[r2SCAN+rVV10] orthorhombic AlGa3La3 (Imm2): magnetic moment per atom = 0.0 μB per atom
[r2SCAN+rVV10] Sn2Sb2Te4S (P-3m1): E_form = -0.2 eV atom⁻¹
[Boltzmann equation in r2SCAN] orthorhombic V2Mg3O8 (Cmce): off-diagonal share of the lattice thermal conductivity at 300 K from r2SCAN Boltzmann transport = 6.22 %, r2SCAN Boltzmann-transport lattice thermal conductivity anisotropy (highest/lowest direction) at 300 K = 1.22, lattice contribution to the thermal conductivity along the least conducting axis at 300 K, calculated by solving the BTE with the r²SCAN functional = 8.65 W/m·K, ⟨Γ/ω⟩ (phonon BTE, r2SCAN, 300 K) = 1.43 %, average lattice thermal conductivity at 300 K (r2SCAN) = 9.5 W/m·K
[phonons at Γ and the response to a field (r2SCAN)] rhombohedral ULa6O12 (R-3): static relative permittivity supplied to AMSET = 17.5, ħω_po = 61 meV
[HSE] tetragonal Ga2TeS2 (I41md): theoretical E_g = 3.0 eV
[r²SCAN] cubic ordered BeTe0.75Se0.25 (P-43m), temperature: 300, carriers: electrons, doping: 19: n-type power factor anisotropy at 300 K (AMSET, best-axis peak over worst-axis value at the same doping) = 1.0, zT_max (n-type, 300 K, assumed κ_lat) = 0.31, electron deformation potential = 1.9 eV, high-frequency dielectric constant ε_∞ used in the AMSET calculation = 6.6
[r²SCAN] monoclinic HfIn2S3 (P21/m): shear modulus μ = 11 GPa, elastic modulus = 28 GPa
[r2SCAN+rVV10] orthorhombic TaMg2N3 (Cmc21): bulk modulus = 131 GPa
[r²SCAN] trigonal BaSb2O6 (P-31m), (2-1-12) slab: specific surface energy = 0.9 J/m2
[a learned potential, in random cells that it relaxed and DFT didn't] Rh4In3Ga (P4/mmm), pair: Ga In: MLIP ordering energy (MLIP-relaxed cells, no DFT relaxation) = 17 meV/atom
[r2SCANh] orthorhombic ordered Mg0.5Hg0.5Se (Pmn21): magnetic moment per atom = 0.0 μB per atom
[r2SCAN+rVV10] orthorhombic AlY2Te (Cmcm): magnetic moment per atom = 0.0 μB per atom
[r²SCAN] D024 Pt3Ti (P63/mmc): average interband ε_2 from 800 to 2500 nm = 36.7, spectrally averaged (700–1350 nm) volume-normalised absorption of a small nanosphere in water = 2.4 μm² per μm³, spectrally averaged (400–700 nm) volume-normalised absorption of a small nanosphere in water = 6.0 μm² per μm³
[r2SCAN+D4] α-GeSe (Pnma): κ_ph,a (300 K, r2SCAN BTE) = 1.46 W/m·K, κ_lat,b (300 K, BTE, r2SCAN) = 9.37 W/m·K, κ_L,c(300 K) from DFT (r2SCAN) + phonon BTE = 3.80 W/m·K, four-phonon scattering fraction for heat-carrying modes at 300 K from the Boltzmann transport equation with r2SCAN = 11.0 %, thermal-conductivity-weighted median phonon mean free path at 300 K from r2SCAN BTE calculations = 25.1 nm, isotropic average of the lattice thermal conductivity tensor at 300 K without isotopic disorder (phonon Boltzmann equation, r2SCAN meta-GGA) = 5.13 W/m·K; vs experiment: thermal conductivity 2.5 W/(m K) (300 K), thermal conductivity 2.2 W/(m K) (polycrystal, 300 K)
[r2SCAN+rVV10] TlAgCd2Se4 (Cm), (010) surface: specific surface energy = 0.4 J/m2
[r2SCAN+rVV10] trigonal AlSiTe3 (P-31m): lowest zone-center optical phonon frequency = 69 1/cm, ω_max(Γ) with LO–TO splitting = 508 1/cm, out-of-plane static dielectric constant = 6.75
[r²SCAN] rhombohedral Ga3SiO6 (R-3): atomic volume = 10 Å^3/atom
[r²SCAN] scheelite-type TcAgO4 (I41/a): ε_∞ (r2SCAN) = 5.12
[r2SCAN+rVV10] trigonal HgSbP (P3m1): shear modulus μ = 16 GPa, elastic modulus = 43 GPa
[r2SCAN+rVV10] orthorhombic ZnCd2Se3 (Cmc21), temperature: 300: LTC in the direction of easiest heat flow at 300 K from the phonon Boltzmann equation at the r2SCAN level = 4.65 W/m·K, isotropic average of the lattice thermal conductivity tensor at 300 K without isotopic disorder (phonon Boltzmann equation, r2SCAN meta-GGA) = 4.53 W/m·K, four-phonon scattering fraction for heat-carrying modes at 300 K from the Boltzmann transport equation with r2SCAN = 24.0 %, thermal-conductivity-weighted median phonon mean free path at 300 K from r2SCAN BTE calculations = 177.1 nm, κ_ph,a (300 K, r2SCAN BTE) = 4.30 W/m·K, κ_lat,b (300 K, BTE, r2SCAN) = 4.50 W/m·K; vs experiment: ZnCd2Se3 (alloy, P63mc): thermal conductivity 2.449 W/(m K) (295 K, photopyroelectric diffusivity and effusivity)
[r²SCAN] chalcopyrite CdSiP2: crystallographic density D_x = 3.97 g/cm³, energy above the convex hull of competing phases = -114 meV/atom, atomisation energy per atom = 3.42 eV atom⁻¹; vs experiment: density 4 g/cm³ (chalcopyrite)
[r2SCAN, with a whole hole] orthorhombic CuLi3O2F2 (Cmmm): absorption cross-section at the first O K-edge peak with a full core hole = 0.953 Mb, O K-edge first-peak energy with a full core hole = 529.04 eV, O K-edge energy at the first inflection point (full core hole) = 528.6 eV, position of the most intense feature in the oxygen K-edge spectrum calculated with a full 1s hole = 540.9 eV
[HSE] trigonal ordered HgSe0.25S0.75 (P3221): theoretical E_g = 2.0 eV
[r²SCAN] zinc-blende GaAs (F-43m): κ_ph,a (300 K, r2SCAN BTE) = 44.27 W/m·K, κ_lat,b (300 K, BTE, r2SCAN) = 44.27 W/m·K, κ_L,c(300 K) from DFT (r2SCAN) + phonon BTE = 44.27 W/m·K, thermal-conductivity-weighted median phonon mean free path at 300 K from r2SCAN BTE calculations = 179.7 nm, isotropic average of the lattice thermal conductivity tensor at 300 K without isotopic disorder (phonon Boltzmann equation, r2SCAN meta-GGA) = 45.31 W/m·K, four-phonon scattering fraction for heat-carrying modes at 300 K from the Boltzmann transport equation with r2SCAN = 10.0 %; vs experiment: thermal conductivity 0.48 W/(cm K) (rounded guide value), thermal conductivity 0.46 W/(cm K), or 46 W/(m K) (high resistivity)
[r²SCAN] AlTi2C MAX phase (P63/mmc), spin-orbit: if heavy: r2SCAN square-wire resistivity ρ (w = 8 nm, T = 300 K, any SOC correction included) = 16.8 μΩ cm
[r²SCAN] monoclinic ZnAg2SiTe3S (Cm), (110) slab (remark: perhaps lowered by a distortion): specific surface energy = 0.3 J/m2
[r²SCAN] tetragonal Zn2SiTe4 (I-4), temperature: 300: κ_L,c(300 K) from DFT (r2SCAN) + phonon BTE = 4.15 W/m·K
[r2SCANh] Ca3(BO3)2 (R-3c): atomic volume = 11 Å^3/atom; vs experiment: volume 11.60 Å³/atom (diffraction)
[r²SCAN] hexagonal Sn3AuPd5 (P63/mcm): shear modulus μ = 36 GPa, elastic modulus = 99 GPa
[r²SCAN] cubic ScTb6S8 (Fm-3m): bulk modulus = 91 GPa
[Boltzmann equation in r2SCAN] AgCd2GaO4 (I-42m) (remark: without scattering by electrons): r2SCAN Boltzmann-transport lattice thermal conductivity anisotropy (highest/lowest direction) at 300 K = 1.16, lattice contribution to the thermal conductivity along the least conducting axis at 300 K, calculated by solving the BTE with the r²SCAN functional = 1.07 W/m·K, average lattice thermal conductivity at 300 K (r2SCAN) = 1.19 W/m·K
[r2SCAN+U] monoclinic FeMg3O4 (C2/m) (remark: without LO-TO splitting): highest optical phonon frequency at Γ = 670 1/cm